HfZr2(20-21) [P6/mmm, No. 191]
functional: r²SCAN
vacuum work function: 3.19 eV

Ca26ZnF54 [Fm-3m]
functional: HSE06
calculated band gap: 8.77 eV

Hf2Al3C4 [P63/mmc, No. 194], neon interstitial defect (Ne_{i})
functional: r²SCAN
Ne–host binding energy for a single guest atom: -4.79 eV
excess volume of the cell with one added Ne atom over the pristine cell: 9.2 Å³
change in total cell magnetisation on addition of one neon atom: 0.00 μ_B

Be35MoO36 [P3m1, No. 156]
functional: r²SCAN0
remark: the magnetic order is undecided
net spin moment: 0.06 μB/atom

beta-MgCl2
functional: r²SCAN+rVV10
atomic volume: 22.1 A^3/atom
measured: volume = 22.68 Å³/atom (diffraction)

CsAsTe2 [P21/c, No. 14]
functional: r²SCAN+rVV10
ρ: 5.03 g/cm³
decomposition energy (negative if stable): 32 meV per atom
crystal binding energy relative to isolated atoms: 2.77 eV/atom

MgVSi2O6 [C2/c, No. 15], neutral vacancy on the oxygen sublattice (v_{O}), O-rich
functional: r²SCAN+U
formation enthalpy: 6.02 eV

CaRh4Ge6 [I-42m, No. 121], neutral vacancy on the germanium sublattice (V_{Ge})
functional: r²SCAN
E_f(V_X) for the most electronegative element X: 1.30 eV
ΔM_tot per vacancy: 0.00 μ_B

Zn(N3)2 [C2]
functional: r²SCAN
elastic shear modulus: 8 GPa
modulus of elasticity in tension: 21 GPa

Mg15Hf48FeN16 [Fmm2, No. 42]
functional: r²SCAN
ρ: 10.85 g/cm³
decomposition energy (negative if stable): 103 meV per atom
crystal binding energy relative to isolated atoms: 5.90 eV/atom
density of states at the Fermi energy: 0.52 per eV per atom

Mg2CdZnS4 [I-42m, No. 121]
functional: HSE06
B (HSE06): 63 GPa
modulus of rigidity from HSE06: 23 GPa
Young's modulus calculated with HSE06: 61 GPa

LiCaAs [Pnma, No. 62]
functional: r²SCAN
atomic volume: 20.5 A^3/atom

Y7InTa24N48 [Cm, No. 8]
functional: r²SCANh
atomic volume: 11.3 A^3/atom

Hf4C3Sb [P63/mmc, No. 194]
functional: r²SCAN
calculated band gap: 0.00 eV

Hf3Zn3C [Fd-3m]
functional: r²SCAN
elastic shear modulus: 94 GPa
modulus of elasticity in tension: 231 GPa

Ti2CuSb3 [P-4m2, No. 115]
functional: r²SCAN
ρ: 7.31 g/cm³
decomposition energy (negative if stable): 70 meV per atom
density of states at the Fermi energy: 0.61 per eV per atom